Calculated properties

crystal, space group, system, measured, functional, atomic volume [Å^3/atom]
LiNa2VSe4, I-42m, -, -, HSE, 26
arsenic(III) chloride, R-3, -, -, r²SCAN+D3(BJ), 30
In5AlP3Sb3, Amm2, +2.4% uniaxial strain along [010], -, r²SCAN, 25
Lu2RuIr, Fm-3m, -, -, GGA-PBEsol, 18
fcc rhodium metal, -, -, volume = 13.75 Å³/atom (diffraction), CHGNet 0.3.0 (machine-learned potential), 14
Hf4Ag3PdCu4, Cmmm, -, -, r²SCAN, 16
KCu4S3, P4/mmm, (001)-plane biaxial strain: +2%, -, MACE-MPA-0 (machine-learned potential), 18
mercury sulfide, R3m, -, HgS (F-43m): volume = 25.05 Å³/atom (diffraction), PET-MAD-S 1.6 (machine-learned potential), 26
CuNCO, Cmcm, P = 8 GPa, -, HSE06+D3, 11
AgCuInGaSe4, I-4, -, -, PET-OMat-S (machine-learned potential), 26
IrPdSi2, Pmc21, -, -, LAK, 15
HgAlGaSe2Te2, C2, -, -, r²SCAN, 30
C9H3BCl4F2N2, P-1, -, "volume = 13.74 Å³/atom (90 K, diffraction)", r²SCAN+D4, 14
TiSi4C5, R3m, -, -, GGA-PBEsol, 11
Co2AgCu2In, P-6m2, -, -, r²SCAN, 14
La4O3, I4/mmm, (001)-plane biaxial strain: +1%, -, r²SCAN, 20
In2SnS, Cm, -, -, r²SCAN, 32
Cu2Al3, I4/mmm, -, -, EAM (force field), 15
MoW8, I4/mmm, -, -, MACE-MPA-0 (machine-learned potential), 16
Lu2C, P-3m1, -, -, HSE, 21
Hf3Zr2N5, C2/m, -, -, r²SCAN, 12
Ag2Al2STe3, P1, "P1 ordering, 50% unlike pairs", -, HSE, 28
CoPt5Zn4, P4/mmm, (001)-plane biaxial strain: +0.5%, -, GGA-PBEsol, 14
AlIn2Se3, P1, +2.4% uniaxial strain along [010], -, r²SCAN+D3(BJ), 28
RbLiSiF6, P312, -, -, PET-MAD-S 1.6 (machine-learned potential), 15
CoAuSn, I4/mmm, at 3 GPa, -, GGA-PBEsol, 16
Sb3S4, C2/m, -, -, rev-vdW-DF2, 24
Cs2KMn2F7, I4/mmm, -, -, PBE+U, 18
RuCo4Cu4, I4/mmm, -, -, r²SCAN, 12
ScCoGeC, Pmc21, -, -, r²SCAN+rVV10, 14
VNiGe, Pnma, -, -, SevenNet-l3i5 (machine-learned potential), 13
Cd2Ga2Sn3, C2/c, "P-1 ordering, 75% unlike pairs", -, PET-OMAD-S (machine-learned potential), 24